Calculated properties

Co1 Fe2 Mn1 Ni2 [Pmmm, no. 47]
functional: DFT (r2SCAN)
N(E) within ~0.2 eV of E_F: 0.672 states/eV per atom
spin polarization near the Fermi level: -62.31 %
largest on-site spin moment: 3.586 μB

Cs2Li4ReO6 [P-3m1], on the lattice of Cs2Li4UO6
functional: hybrid DFT (HSE06)
calculated bandgap: 1.30 eV

Co1 Ga1 Lu1 O4 [Cm, no. 8], at 6 GPa
functional: DFT (PBEsol)
remark: doubtful
conduction-band effective mass: 0.43 m_0

Ba2HgMoO6 [I4/m]
functional: DFT (PBEsol)
remark: doubtful: two programs disagree under PBEsol
calculated bandgap: 1.54 eV

Co1 Ga1 Ru1 Zr1 [P4/nmm, no. 129]
functional: DFT (PBEsol)
calculated bandgap: 0.00 eV

Al2 Co2 Fe1 Ir1 Ti2 [P-4m2, no. 115]
functional: SevenNet-l3i5 (machine-learned potential)
ΔH_f: -0.75 eV atom⁻¹

Ti2Cr2CN3 [Cmm2], +0.5% uniaxial strain along [001]
functional: MACE-MPA-0 (machine-learned potential)
strain-induced change in total energy: 0.202 meV/atom
tension-positive uniaxial stress: 1.441 GPa

Cd1 Mg1 Te2 [Amm2, no. 38]
functional: DFT (r2SCAN)
transverse sound velocity v_t of the polycrystalline aggregate: 1.459 km/s
Debye temperature derived from elastic moduli: 148.4 K

Co5 Ir1 [P-62m, no. 189], +2.4% shear strain between [1-100] and [0001]
functional: DFT (PBEsol)
average nearest-neighbour interatomic distance: 2.459 Å
shortest bond length from Co to its first coordination sphere: 2.451 Å
maximum first-shell bond length around cobalt: 2.571 Å

Cd2 S3 Zn1 [I4/mmm, no. 139]
functional: SevenNet-l3i5 (machine-learned potential)
volume: 19.6 Å³/atom

Cr1 Se4 Zn3 [P-43m, no. 215], spins alternating (001) planes
functional: hybrid DFT (HSE06)
magnetic moment per atom: 0.00 μB/atom

Al7 Cu4 Ni2 Sn1 [Pm, no. 6]
functional: MACE-MPA-0 (machine-learned potential)
min. optical phonon freq. at Γ (imag. as negative): 53.51 cm-1

C4H12AuN2O6 [C2/c]
functional: vdW-DF-C09
N(E) within ~0.4 eV of E_F: 0.110 states/eV per atom

Fe1 I1 K1 O6 [P312, no. 149], at 5 GPa
functional: M08-SO
photon energy at which the absorption coefficient reaches 10 μm⁻¹: 6.346 eV
reflectivity at 589 nm: 7.741 %
real refractive index (589 nm): 1.771
absorption index k at 589 nm: 0.000
real refractive index (193 nm): 2.228
absorption index k at 193 nm: 0.267

Ca1 Mg1 P4 Pb2 [Ama2, no. 40]
functional: rSCAN
remark: doubtful: it includes the strain energy of another functional's geometry
energy difference ΔE with respect to the I-4 ordered configuration: 53.28 meV/atom

YPO4 [P6222]
functional: GW (G0W0 from HSE06)
calculated bandgap: 7.67 eV
expt.: YPO4 (I41/amd): optical gap = 8.55 eV (powder, 7 K, exciton peak in VUV luminescence excitation spectrum)

Mn2Co4GeSb [P4/mmm]
functional: WC
remark: doubtful: the smearing may have much effect on the result
magnetic moment per atom: 1.37 μB/atom

pyrite-type SiN2
functional: DFT (r2SCAN)
remark: doubtful
hole conductivity effective mass (directional harmonic mean): 0.711 m_0

SrReF6 [R-3m], on the lattice of BaReF6
functional: TM
remark: doubtful
conduction-band effective mass: 5.17 m_0

RTP (RbTiPO5), at 5 GPa
functional: PET-MAD-S 1.6+D3(BJ) (machine-learned potential)
volume: 13.1 Å³/atom
expt.: RbTiPO5 (Pna21) at ambient pressure: volume = 14.00 Å³/atom (diffraction)

potassium hydrogen difluoride [P6_3/mmc, no. 194], on the lattice of TlHF2
functional: SevenNet-0 (machine-learned potential)
elastic stiffness constant C44: 4.86 GPa
Voigt-Reuss-Hill Poisson ratio ν_VRH: 0.222
longitudinal acoustic velocity (polycrystalline average): 3.505 km/s
transverse sound velocity v_t of the polycrystalline aggregate: 2.096 km/s
Debye temperature derived from elastic moduli: 254.5 K

BaHfP2O8 [P-3m1]
functional: LMBJ
conduction-band effective mass: 0.91 m_0

S3 Se7 Sn2 Ti3 [P3m1, no. 156]
functional: rev-vdW-DF2
volume: 22.8 Å³/atom

F6 N1 Na1 Rb2 [Fm-3m, no. 225]
functional: DD-r²SCANH
calculated bandgap: 6.34 eV